Computed values

Lu<sub>4</sub>AuCu<sub>2</sub>Ga intermetallic (R-3m, no. 166); GGA-PBEsol (remark: without LO-TO splitting); ω<sub>max</sub>(Γ) 162 cm⁻¹
Ga<sub>3</sub>Te<sub>2</sub>Se<sub>2</sub> (C2/m, no. 12); PET-OMat-S (machine-learned potential) (remark: without LO-TO splitting); ω<sub>max</sub>(Γ) 181 cm⁻¹
Lu<sub>3</sub>Zn<sub>4</sub>Si<sub>2</sub> (lutetium zinc silicide) (P-62m, no. 189); PET-OMAD-S (machine-learned potential) (remark: without LO-TO splitting); ω<sub>max</sub>(Γ) 293 cm⁻¹
MgPbSSe (P-6m2, no. 187), +0.8% biaxial strain in the (0001) plane; GGA-PBEsol (remark: without LO-TO splitting); ω<sub>max</sub>(Γ) 344 cm⁻¹
Ta<sub>4</sub>Mo<sub>3</sub> intermetallic (C2/m, no. 12); MACE-MPA-0 (machine-learned potential) (remark: without LO-TO splitting); ω<sub>max</sub>(Γ) 229 cm⁻¹
KTlIn<sub>2</sub>Cl<sub>4</sub> (potassium thallium indium chloride) (P2/m, no. 10); PET-OMat-S (machine-learned potential) (remark: without LO-TO splitting); ω<sub>max</sub>(Γ) 145 cm⁻¹
Pt2Fe5Pd3 (P2/m); SevenNet-l3i5 (machine-learned potential) (remark: without LO-TO splitting); ω<sub>max</sub>(Γ) 249 cm⁻¹
Co<sub>3</sub>PdNi<sub>2</sub> intermetallic (P3m1, no. 156); MACE-MPA-0 (machine-learned potential) (remark: without LO-TO splitting); ω<sub>max</sub>(Γ) 257 cm⁻¹
Mg<sub>2</sub>CdSe<sub>2</sub>Te (Cmc2<sub>1</sub>, no. 36); PET-MAD-S 1.6 (machine-learned potential) (remark: without LO-TO splitting); ω<sub>max</sub>(Γ) 292 cm⁻¹
BaLaTi<sub>2</sub>N<sub>5</sub> (barium lanthanum titanium nitride) (P4/mmm, no. 123); GGA-PBEsol (remark: without LO-TO splitting); ω<sub>max</sub>(Γ) 738 cm⁻¹
GdRhP (gadolinium rhodium phosphide) (I4<sub>1</sub>md, no. 109); PET-OMat-S (machine-learned potential) (remark: without LO-TO splitting); ω<sub>max</sub>(Γ) 354 cm⁻¹
wurtzite ZnS (P6<sub>3</sub>mc, no. 186), -1.5% biaxial strain in the (11-20) plane; Stillinger-Weber (force field) (remark: without LO-TO splitting); ω<sub>max</sub>(Γ) 478 cm⁻¹ [experiment: unstrained ZnS (F-43m): highest zone-centre phonon 277.5 cm⁻¹ (16 K, Raman scattering)]